Computed values

Task: estimate the DFT-r2SCAN result for CrSi2-type WAl<sub>2</sub>.
Answer: lattice constant a 4.832 Å, lattice constant c 6.753 Å, density 8.674 g/cm³, mean distance to the nearest neighbour 2.644 Å, shortest distance from Al to its first shell of neighbours 2.644 Å and longest distance from Al to its first shell of neighbours 2.819 Å
As measured, it has a = 4.742, c = 6.606 Å (X-ray diffraction).

Task: estimate the DFT-r2SCAN result for Pb2CdSSe2 (I4mm).
Answer: lattice constant a 4.247 Å, lattice constant c 17.70 Å, density 7.459 g/cm³ and mean distance to the nearest neighbour 2.796 Å

Q: What does DFT-HSE06 give for trigonal CsKTeSe (P3m1) (-1.2% uniaxial deformation along [11-20])?
A: The lattice constant a is 5.590 Å, the lattice constant c is 6.722 Å, the density is 3.486 g/cm³, the mean distance to the nearest neighbour is 3.082 Å, the shortest distance from Te to its first shell of neighbours is 2.587 Å and the longest distance from Te to its first shell of neighbours is 2.587 Å.

Q: What does HSE06+D3 give for C7H5P (Pc) (-0.5% uniaxial strain along [010])?
A: The lattice constant a is 4.054 Å, the lattice constant b is 5.740 Å, the lattice constant c is 13.97 Å, the density is 1.233 g/cm³, the mean distance to the nearest neighbour is 1.163 Å and the shortest distance from P to its first shell of neighbours is 1.715 Å.

Task: estimate the DFT-r2SCAN result for tetragonal Sc<sub>4</sub>RuIr (I422) (under 4 GPa pressure).
Answer: lattice constant a 6.295 Å, lattice constant c 5.838 Å, density 6.793 g/cm³, mean distance to the nearest neighbour 2.736 Å and mean distance from the Ir site to its 10 nearest neighbours 2.773 Å

Q: What does DFT-r2SCAN give for orthorhombic YZn<sub>4</sub>In (Cmmm)?
A: The lattice constant a is 5.236 Å, the lattice constant b is 9.863 Å, the lattice constant c is 4.232 Å, the density is 7.070 g/cm³ and the mean distance to the nearest neighbour is 2.676 Å.

Task: estimate the DFT-r2SCAN result for tetragonal Ir<sub>2</sub>NiCuAl<sub>2</sub> (P4mm) (-2.4% uniaxial deformation along [110]).
Answer: lattice constant a 2.936 Å, lattice constant c 17.51 Å, density 12.34 g/cm³, mean distance to the nearest neighbour 2.487 Å, shortest distance from Ni to its first shell of neighbours 2.420 Å and longest distance from Ni to its first shell of neighbours 2.936 Å

Q: What does DFT-HSE06 give for BeCdZnSe3 (Imm2) (-2.4% uniaxial strain along [010])?
A: The lattice constant a is 3.954 Å, the lattice constant b is 3.857 Å, the lattice constant c is 17.65 Å, the density is 5.229 g/cm³, the mean distance to the nearest neighbour is 2.390 Å and the shortest distance from Be to its first shell of neighbours is 2.278 Å.

Task: estimate the DFT-r2SCAN result for monoclinic TaRh (P2<sub>1</sub>/m).
Answer: lattice constant a 2.832 Å, lattice constant b 4.582 Å, lattice constant c 4.911 Å, density 14.91 g/cm³, mean distance to the nearest neighbour 2.603 Å and β of the conventional cell 97.05 °

Q: What does DFT-r2SCAN give for orthorhombic Zr<sub>2</sub>TaNbGe<sub>2</sub> (Immm)?
A: The lattice constant a is 3.846 Å, the lattice constant b is 3.892 Å, the lattice constant c is 14.93 Å, the density is 8.939 g/cm³, the mean distance to the nearest neighbour is 2.775 Å and the shortest distance from Zr to its first shell of neighbours is 2.808 Å.

Task: estimate the DFT-HSE06 result for Mg2CdZnS4 (P3m1) (+2.4% biaxial strain in the (0001) plane).
Answer: lattice constant a 4.097 Å, lattice constant c 25.64 Å, density 3.160 g/cm³, mean distance to the nearest neighbour 2.440 Å, shortest distance from Zn to its first shell of neighbours 2.356 Å and longest distance from Zn to its first shell of neighbours 2.459 Å

Q: What does DFT-r2SCAN give for tetragonal Hf<sub>2</sub>AuAl (I4/mmm)?
A: The lattice constant a is 4.242 Å, the lattice constant c is 8.279 Å, the density is 12.95 g/cm³ and the mean distance to the nearest neighbour is 2.963 Å.

Task: estimate the DFT-PBEsol result for SrWO3 (Pm-3m).
Answer: lattice constant a 3.972 Å, density 8.462 g/cm³ and mean distance to the nearest neighbour 2.151 Å

Task: estimate the DFT-r2SCAN result for orthorhombic SrAuIn (Pnma) (biaxial ε<sub>∥</sub> = +1.5%, (001) plane).
Answer: lattice constant a 7.842 Å, lattice constant b 4.883 Å, lattice constant c 8.330 Å, density 8.317 g/cm³, mean distance to the nearest neighbour 2.981 Å and shortest distance from Sr to its first shell of neighbours 3.232 Å

Q: What does DFT-r2SCAN give for AuSi2 (Pbca)?
A: The lattice constant a is 6.187 Å, the lattice constant b is 6.230 Å, the lattice constant c is 10.87 Å, the density is 8.025 g/cm³, the mean distance to the nearest neighbour is 2.391 Å and the shortest distance from Au to another atom is 2.475 Å.

Task: estimate the DFT-PBEsol result for cubic ZrCo<sub>4</sub>Cu (F-43m) (parallel (FM) spin order).
Answer: lattice constant a 6.643 Å, density 8.850 g/cm³ and mean distance to the nearest neighbour 2.474 Å

Q: What does DFT-r2SCAN give for orthorhombic CaLaAuSSe<sub>2</sub> (Cmcm) (under 8 GPa pressure)?
A: The lattice constant a is 3.995 Å, the lattice constant b is 12.88 Å, the lattice constant c is 10.39 Å, the density is 7.027 g/cm³, the mean distance to the nearest neighbour is 2.643 Å and the shortest distance from Au to its first shell of neighbours is 2.532 Å.

Q: What does DFT-HSE06 give for orthorhombic SrSc<sub>2</sub>S<sub>3</sub>O (Cmc2<sub>1</sub>) (biaxial ε<sub>∥</sub> = +2.25%, (001) plane)?
A: The lattice constant a is 3.715 Å, the lattice constant b is 12.02 Å, the lattice constant c is 12.68 Å, the density is 3.399 g/cm³, the mean distance to the nearest neighbour is 2.398 Å and the shortest distance from Sr to its first shell of neighbours is 2.865 Å.

Task: estimate the DFT-PBEsol result for hexagonal Ru<sub>2</sub>BC (P-6m2).
Answer: lattice constant a 2.870 Å, lattice constant c 21.92 Å, density 9.554 g/cm³ and mean distance to the nearest neighbour 2.133 Å

Q: What does DFT-r2SCAN give for orthorhombic Sn<sub>2</sub>Ge<sub>3</sub>Se<sub>2</sub>Te<sub>3</sub> (Imm2) (+1.5% uniaxial deformation along [001])?
A: The lattice constant a is 4.137 Å, the lattice constant b is 6.049 Å, the lattice constant c is 22.80 Å, the density is 5.797 g/cm³, the mean distance to the nearest neighbour is 2.787 Å and the shortest distance from Ge to its first shell of neighbours is 2.637 Å.

Task: estimate the DFT-PBEsol result for orthorhombic FeCo<sub>4</sub>Cu<sub>3</sub> (Pmmm) (biaxial ε<sub>∥</sub> = +3%, (100) plane).
Answer: lattice constant a 3.345 Å, lattice constant b 3.684 Å, lattice constant c 7.154 Å, density 9.084 g/cm³, mean distance to the nearest neighbour 2.445 Å and shortest distance from Fe to its first shell of neighbours 2.455 Å

Task: estimate the r2SCAN+rVV10 result for C18H4I4N4S4 (P-1).
Answer: lattice constant a 6.712 Å, lattice constant b 8.142 Å, lattice constant c 10.42 Å, density 2.831 g/cm³, mean distance to the nearest neighbour 1.415 Å and shortest distance from N to its first shell of neighbours 1.301 Å

Task: estimate the DFT-PBEsol result for cubic La<sub>2</sub>FeScSe<sub>6</sub> (Fm-3m).
Answer: lattice constant a 9.697 Å, density 6.210 g/cm³, mean distance to the nearest neighbour 2.560 Å, shortest distance from Fe to its first shell of neighbours 2.315 Å and longest distance from Fe to its first shell of neighbours 2.315 Å

Task: estimate the DFT-PBEsol result for trigonal Fe<sub>2</sub>Co<sub>3</sub>Ga (P-3m1).
Answer: lattice constant a 3.973 Å, lattice constant c 9.754 Å, density 8.922 g/cm³, mean distance to the nearest neighbour 2.414 Å, shortest distance from Co to its first shell of neighbours 2.399 Å and longest distance from Co to its first shell of neighbours 2.810 Å

Q: What does DFT-PBEsol give for monoclinic Fe<sub>3</sub>Pt<sub>2</sub>Ni (C2/m) (under 9 GPa pressure)?
A: The lattice constant a is 12.73 Å, the lattice constant b is 2.609 Å, the lattice constant c is 4.448 Å, the density is 13.93 g/cm³, the mean distance to the nearest neighbour is 2.512 Å and the shortest distance from Ni to its first shell of neighbours is 2.517 Å.

Task: estimate the DFT-HSE06 result for orthorhombic CaN<sub>6</sub> (Fddd) (biaxial ε<sub>∥</sub> = -1.2%, (100) plane).
Answer: lattice constant a 5.986 Å, lattice constant b 10.96 Å, lattice constant c 11.31 Å, density 2.221 g/cm³, mean distance to the nearest neighbour 1.363 Å and shortest distance from Ca to its first shell of neighbours 2.531 Å
Experiment gives CaN6 (Fddd) a = 5.954, b = 11.036, c = 11.331 Å (single crystal, single-crystal X-ray diffraction, on the paper's own axes). Experiment gives unstrained CaN6 (Fddd) a density of 2.2 g/cm³.

Q: What does DFT-PBE give for DyFe3Al2 (#191)?
A: The lattice constant a is 8.891 Å and the lattice constant c is 4.064 Å.

Q: What does DFT-HSE06 give for rhombohedral ordered AlAs<sub>0.375</sub>Sb<sub>0.625</sub> (R3m) (under 8 GPa pressure)?
A: The lattice constant a is 4.087 Å, the lattice constant c is 80.34 Å, the density is 4.499 g/cm³, the mean distance to the nearest neighbour is 2.480 Å, the shortest distance from Sb to its first shell of neighbours is 2.541 Å and the longest distance from Sb to its first shell of neighbours is 2.574 Å.

Q: What does r2SCAN+D3(BJ) give for monoclinic In<sub>2</sub>Se<sub>5</sub> (Cc) (-1% uniaxial deformation along [100])?
A: The lattice constant a is 4.055 Å, the lattice constant b is 15.58 Å, the lattice constant c is 12.29 Å, the density is 5.355 g/cm³, the mean distance to the nearest neighbour is 2.497 Å and the shortest distance from In to its first shell of neighbours is 2.545 Å.

Q: What does DFT-r2SCAN give for Cu3AgZn2Si2Te8 (C2) (+1% biaxial strain in the (010) plane)?
A: The lattice constant a is 8.603 Å, the lattice constant b is 11.92 Å, the lattice constant c is 8.615 Å, the density is 5.661 g/cm³, the mean distance to the nearest neighbour is 2.584 Å and the shortest distance from Cu to its first shell of neighbours is 2.549 Å.

Task: estimate the DFT-r2SCAN result for orthorhombic Ta<sub>7</sub>V (Pmmm) (biaxial ε<sub>∥</sub> = +0.8%, (100) plane).
Answer: lattice constant a 3.238 Å, lattice constant b 4.683 Å, lattice constant c 9.321 Å, density 15.48 g/cm³, mean distance to the nearest neighbour 2.797 Å and shortest distance from V to its first shell of neighbours 2.738 Å

Task: estimate the rVV10 result for trigonal VSn<sub>2</sub>PtSe<sub>8</sub> (P3m1) (-0.8% uniaxial deformation along [0001]).
Answer: lattice constant a 3.827 Å, lattice constant c 22.86 Å, density 6.388 g/cm³, mean distance to the nearest neighbour 2.668 Å, shortest distance from V to its first shell of neighbours 2.587 Å and longest distance from V to its first shell of neighbours 2.614 Å